## ordered In<sub>0.125</sub>Ga<sub>0.875</sub>As<sub>0.125</sub>P<sub>0.875</sub> [Pmm2], small pair separation
GW (G0W0@r²SCAN) results
calculated widest gap near the Fermi level: 2.099 eV
calculated gap between filled and empty levels: 2.099 eV

## Ta2O5 [Cmcm], neutral Ta vacancy, 42-atom cell
HSE06 hybrid DFT results
remark: doubtful
calculated widest gap near the Fermi level: 2.228 eV
measured: undoped Ta2O5 (phase not stated): band gap 4.2 eV (300 K)

## pyrochlore lanthanum zirconium oxide
HSE06 hybrid DFT results
calculated widest gap near the Fermi level: 5.662 eV
calculated gap between filled and empty levels: 5.662 eV

## ZnBi<sub>2</sub>MnO<sub>6</sub> [R3]
TPSSh results
calculated widest gap near the Fermi level: 1.961 eV
calculated gap between filled and empty levels: 1.961 eV
largest spin moment on one atom: 2.768 μB

## MgTe [R3m], P substituting for Te (site 3 of 3), 1 in 12
RS-DDH results
remark: doubtful: a hybrid seldom loses a moment, so this one has probably kept a false state from its start
calculated widest gap near the Fermi level: 3.031 eV
calculated gap between filled and empty levels: 0.000 eV
net spin moment of the cell: 0.001 μB
largest spin moment on one atom: 0.004 μB
measured: undoped MgTe (F-43m): band gap 3.5 eV (quoted in the Experimental column of Table 1)

## CaPb<sub>2</sub>Te<sub>3</sub> [P-3m1]
DFT (PBEsol) results
calculated widest gap near the Fermi level: 1.034 eV
calculated gap between filled and empty levels: 1.034 eV

## F7K2Mn2Rb [I4/mmm, No. 139], Fe-for-Mn substitution (FeMn), sublattice concentration 1/4
HSE06 hybrid DFT results
remark: not the ground state
calculated widest gap near the Fermi level: 3.506 eV
calculated gap between filled and empty levels: 3.506 eV
net spin moment of the cell: 19 μB
largest spin moment on one atom: 4.440 μB

## Li<sub>5</sub>CuO<sub>4</sub> [C2/m]
PBE0 results
calculated widest gap near the Fermi level: 3.510 eV
calculated gap between filled and empty levels: 3.510 eV

## AgCu2PS4 [Pmn21], Te substituting for S (site 2 of 3), 1 in 16
HISS results
calculated widest gap near the Fermi level: 2.944 eV
calculated gap between filled and empty levels: 2.944 eV

## NaLiBe2P2 [P-3m1], Al substituting for Be, 1 in 8
HSE12 results
calculated widest gap near the Fermi level: 2.153 eV
calculated gap between filled and empty levels: 0.000 eV

## MnB<sub>2</sub>GeO<sub>6</sub> [R-3]
HSE06 hybrid DFT results
calculated widest gap near the Fermi level: 4.963 eV
calculated gap between filled and empty levels: 4.963 eV
largest spin moment on one atom: 4.516 μB

## Ge<sub>3</sub>PO<sub>4</sub>F<sub>3</sub> [P1], sulfur-on-oxygen substitution (SO) (site 3 of 4), S doping level: 12.5%
r2SCAN meta-GGA results
calculated widest gap near the Fermi level: 4.066 eV
calculated gap between filled and empty levels: 4.066 eV

## ScIn<sub>4</sub>GaN<sub>6</sub> [P3], neutral indium vacancy (VIn) (site 1 of 2), periodic cell with 36 atoms
HSE06 hybrid DFT results
calculated widest gap near the Fermi level: 1.214 eV
calculated gap between filled and empty levels: 1.214 eV
net spin moment of the cell: 3 μB
largest spin moment on one atom: 0.752 μB

## AgF [P63/mmc], Mg substituting for Ag, 1 in 18
HSE06 hybrid DFT results
calculated widest gap near the Fermi level: 1.383 eV
calculated gap between filled and empty levels: 0.000 eV
measured: undoped AgF (phase not stated): band gap 2.8 eV (single crystal, indirect)

## Cd5Zn2Te7 [R3m], Se substituting for Te (site 5 of 7), 1 in 21
r²SCAN+D3(BJ)-ATM results
calculated widest gap near the Fermi level: 1.161 eV
calculated gap between filled and empty levels: 1.161 eV

## RbScF2Cl2 [P4/mmm], neutral Cl vacancy, 24-atom cell
HSE06 hybrid DFT results
calculated widest gap near the Fermi level: 4.625 eV
calculated gap between filled and empty levels: 1.319 eV
net spin moment of the cell: 1 μB
largest spin moment on one atom: 0.362 μB

## HfNb3O6 [R-3]
HSE06 hybrid DFT results
calculated widest gap near the Fermi level: 2.028 eV
calculated gap between filled and empty levels: 2.028 eV

## Mg4HfSnO8 [F-43m], neutral Li interstitial, 28-atom cell
DFT-LDA results
calculated widest gap near the Fermi level: 2.453 eV
calculated gap between filled and empty levels: 0.000 eV

## SrAlNbO5 [C2/c], Ti substituting for Nb, 1 in 4
DD-RSH-CAM results
calculated widest gap near the Fermi level: 3.971 eV
calculated gap between filled and empty levels: 1.326 eV
net spin moment of the cell: 1 μB
largest spin moment on one atom: 0.285 μB

## ordered InP<sub>0.25</sub>As<sub>0.5</sub>Sb<sub>0.25</sub> [P-42m], neutral phosphorus vacancy (VP), periodic cell with 32 atoms
HSE06 hybrid DFT results
calculated widest gap near the Fermi level: 0.498 eV
calculated gap between filled and empty levels: 0.000 eV

## ordered Ga<sub>0.6</sub>Al<sub>0.4</sub>P<sub>0.2</sub>As<sub>0.8</sub> [P1]
PBEsol+D3(BJ) results
calculated widest gap near the Fermi level: 1.194 eV
calculated gap between filled and empty levels: 1.194 eV

## GdBiO<sub>3</sub> [Cm]
HSE06 hybrid DFT results
calculated widest gap near the Fermi level: 4.143 eV
calculated gap between filled and empty levels: 4.143 eV
largest spin moment on one atom: 6.922 μB
measured: GdBiO3 (fluorite-type cubic, Fm-3m): band gap 2.25 eV (powder, UV-Vis diffuse reflectance)

## ordered Cd<sub>0.6</sub>Zn<sub>0.4</sub>S [C2], phosphorus-on-sulfur substitution (PS) (site 2 of 3), P doping level: 20%
HSE06 hybrid DFT results
calculated widest gap near the Fermi level: 2.141 eV
calculated gap between filled and empty levels: 0.000 eV

## HgZn<sub>5</sub>S<sub>4</sub>Se<sub>2</sub> [P1], neutral sulfur antisite on the selenium site (SSe) (next to 4 Zn), periodic cell with 24 atoms
HSE06 hybrid DFT results
calculated widest gap near the Fermi level: 1.910 eV
calculated gap between filled and empty levels: 1.910 eV

## chalcopyrite CdSiAs2 [I-42d], Tl substituting for Cd, 1 in 8
r2SCAN meta-GGA results
calculated widest gap near the Fermi level: 0.493 eV
calculated gap between filled and empty levels: 0.000 eV
measured: undoped CdSiAs2 (I-42d): band gap 1.6 eV

## diniobium pentoxide [C2/m], cobalt-on-niobium substitution (CoNb), Co doping level: 12.5%
HSE06 hybrid DFT results
remark: doubtful
calculated widest gap near the Fermi level: 1.751 eV
measured: undoped Nb2O5 (phase not stated): band gap 3.49 eV (approximate)

## Y<sub>3</sub>Sc<sub>4</sub>N<sub>7</sub> [Immm]
HSE06 hybrid DFT results
calculated widest gap near the Fermi level: 0.986 eV
calculated gap between filled and empty levels: 0.986 eV

## B4P2AsSb [P-4m2], neutral P vacancy, 32-atom cell
HSE06 hybrid DFT results
remark: doubtful: the cell, or its vacuum, may be too small for this result
calculated widest gap near the Fermi level: 1.268 eV

## Sr<sub>5</sub>Bi<sub>2</sub>O<sub>2</sub> [P4/mmm], scandium-on-strontium substitution (ScSr) (12-fold site), 1/20 substitution
r2SCAN meta-GGA results
remark: doubtful: the moment doesn't fit the electron count, so bands are partly filled on this k-mesh
calculated widest gap near the Fermi level: 0.774 eV
calculated gap between filled and empty levels: 0.000 eV

## Sr<sub>2</sub>CN<sub>2</sub>F<sub>2</sub> [P-3m1], chlorine-on-fluorine substitution (ClF), 1/8 substitution
HSE06 hybrid DFT results
calculated widest gap near the Fermi level: 4.871 eV
calculated gap between filled and empty levels: 4.871 eV

## MgCd<sub>4</sub>HgTe<sub>6</sub> [Cm], chlorine-on-tellurium substitution (ClTe) (site 1 of 6), 1/18 substitution
HSE06 hybrid DFT results
calculated widest gap near the Fermi level: 1.252 eV
calculated gap between filled and empty levels: 0.000 eV

## BaZnP2O7 [P-1], Sb substituting for Zn, 1 in 4
r²SCAN+D3(BJ)-ATM results
remark: doubtful
calculated widest gap near the Fermi level: 2.124 eV